Computed values

- wolframite-type magnesium tungstate (space group P2/c, no. 13), ε$_{biax}$ = -0.5% in the (001) plane: r²SCAN+rVV10 effective mass of electrons 2.43 m_e
- tetragonal Ni$_{2}$InSn$_{3}$ (space group P4$_{2}$/mcm, no. 132): AM05 (remark: doubtful: it includes the strain energy of another functional's geometry) formation energy per atom -0.24 eV atom⁻¹
- rhombohedral LiVSe$_{2}$ (space group R3m, no. 160), ε$_{biax}$ = +1.5% in the (0001) plane: hybrid DFT (HSE06) theoretical VBM–CBM gap 0.66 eV
- orthorhombic MoAu$_{5}$ (space group Cmmm, no. 65), lattice fixed to that of MoRh$_{5}$: SevenNet-l3i5 (machine-learned potential) compression modulus 320 GPa
- trigonal tungsten diselenide (space group P$\bar{3}$m1, no. 164), external pressure of 8 GPa: r²SCAN+rVV10 atomic volume 18.5 Å³/atom; vs measured: WSe2 (P63/mmc) at ambient pressure: volume = 20.15 Å³/atom (diffraction)
- monoclinic Rb$_{2}$YBiS$_{4}$ (space group P2/m, no. 10): hybrid DFT (HSE06) atomic volume 28.0 Å³/atom
- monoclinic Sc$_{3}$AlN$_{4}$ (space group P2$_{1}$/m, no. 11): SevenNet-0 (machine-learned potential) atomic volume 10.7 Å³/atom
- trigonal Cs$_{2}$NaVI$_{6}$ (space group P$\bar{3}$m1, no. 164): MACE-MPA-0 (machine-learned potential) C$_{44}$ 2.95 GPa, Poisson's ratio from the Hill-averaged bulk and shear moduli 0.245, polycrystalline longitudinal sound velocity 1.891 km/s, aggregate shear-wave velocity V$_{S}$ 1.099 km/s, Debye temperature Θ$_{D}$ from the average sound velocity 101.9 K
- tetragonal USbAs (space group P4/nmm, no. 129): AM05 density of states N(E) averaged over approximately E$_{F}$ ± 0.2 eV 2.339 states/eV per atom, spin polarization around the Fermi energy 78.47 %, largest single-site spin moment (m$_{max}$) 1.388 Bohr magnetons
- trigonal diniobium carbide (space group P$\bar{3}$m1, no. 164), applied [1$\bar{1}$00]–[11$\bar{2}$0] shear of +2.4%: hybrid DFT (HSE06) density of states N(E) averaged over approximately E$_{F}$ ± 0.2 eV 0.230 states/eV per atom, average electron speed at the Fermi level 3.773 10⁵ m/s, E$_{strain}$ 3.191 meV per atom, tangential stress 3.286 GPa
- cinnabar CdTe (space group P3121), +3% shear strain between [11-20] and [1-100]: B3PW91 (remark: doubtful) theoretical VBM–CBM gap 1.24 eV; vs measured: unstrained CdTe (sphalerite, F-43m): band gap = 1.5 eV (at Γ)
- monoclinic RuFeP$_{4}$ (space group P2/m, no. 10), ε$_{biax}$ = -1% in the (001) plane: rMS-RPBEl atomic volume 13.3 Å³/atom
- cubic barium aluminum tantalate (space group Fm$\bar{3}$m, no. 225): hybrid DFT (HSE06) ρ 7.632 g/cm3, mean nearest-neighbour distance 2.145 Å, a-axis lattice constant 7.956 Å, ⟨d⟩ from the Al site to its 6 NNs 1.974 Å
- layered hexagonal MgMoN$_{2}$, ε$_{biax}$ = +3% in the (0001) plane: optB88-vdW (remark: doubtful: the gap is so narrow that the bands may be inverted) effective mass of electrons 0.56 m_e
- Rb2ZnH4 (space group I4/mmm): DFT (r2SCAN) formation energy per atom -0.17 eV atom⁻¹
- cubic CrIr$_{3}$ (space group Pm$\bar{3}$m, no. 221), +0.75% uniaxial strain parallel to [111]: OFR2 net magnetic moment μ 0.31 μB per atom